Simulation summary

When spinel CuCr4FeS8 is calculated with DFT (PBEsol), the net moment is 0.5 μB/atom. In experiments on Fe0.5Cu0.5Cr2S4 (alloy, cation-ordered spinel, F-43m), the saturation moment per atom is 0.247 μB (298 K, room temperature, not low-temperature saturation, vibrating sample magnetometer).

When Ba2ZrHfO6 (P4/mmm) is calculated with MACE-MPA-0 (machine-learned potential), the energy of formation is -3.5 eV/atom.

We ran DFT (PBEsol) on Pb2FeNbO6 (P4/mmm) (+1.5% biaxial strain in the (100) plane, other dimensions held) and found that its density of states within about 0.2 eV of the Fermi level is 0.311 states/eV per atom, its spin polarisation near the Fermi level is -44.84 %, its largest spin moment on one atom is 3.195 μB, its energy relative to the unstrained cell is 4.598 meV/atom and its mean in-plane stress, positive in tension is 4.327 GPa. Experiment gives unstrained PbFe0.5Nb0.5O3 (alloy, rhombohedral perovskite, R3) an ordered moment of 2.55 μB (polycrystal, for Fe, 4.2 K, neutron diffraction).

We ran DFT (r2SCAN) on Zr4Al3C6 (P63/mmc) and found that its lattice constant a is 3.348 Å, its lattice constant c is 33.04 Å, its density is 5.363 g/cm³ and its mean distance to the nearest neighbour is 2.169 Å.

When In3AlO6 (R3) (+1.2% biaxial strain in the (0001) plane) is calculated with DFT (PBE) (remark: doubtful), the hole mass (harmonic mean over directions) is 2.634 m_e.

We ran DFT-LDA on wurtzite CdS (P63mc) (-2.4% uniaxial strain along [11-20]) and found that its volume is 24 Å³/atom. In experiments on unstrained CdS (P63mc), the volume is 25.12 Å³/atom (diffraction).

When KMgAs (P4/nmm) (on the lattice of KMgSb) is calculated with DFT (PBEsol) (remark: without LO-TO splitting), the top optical phonon is 264 cm-1.

When OsRuAs4 (P2/m) (+0.75% uniaxial strain along [001]) is calculated with GW (G0W0@PBE), the computed band gap is 0.9 eV.